Calculated properties

[DFT (r2SCAN)] KBrO3 (#160): volume = 17 Å³/atom [experimental value: volume = 16.95 Å³/atom (diffraction)]
[r2SCAN+rVV10] BSeBr (#62): volume = 26 Å³/atom
[DFT (r2SCAN)] Nb4C3S (#166): volume = 13 Å³/atom
[DFT (r2SCAN)] MgPdH (#123): volume = 12 Å³/atom
[r2SCAN+rVV10] LaBr4O2(ClO2) (#2): volume = 22 Å³/atom
[DFT (r2SCAN)] Ba5In3Ga2Bi (#187): volume = 34 Å³/atom
[r2SCAN+rVV10] PbZrO3 (#62): volume = 14 Å³/atom [experimental value: PbZrO3 (Pbam): volume = 14.27 Å³/atom (100 K, diffraction)]
[DFT (r2SCAN)] Rb2ScNpO6 (#225): volume = 15 Å³/atom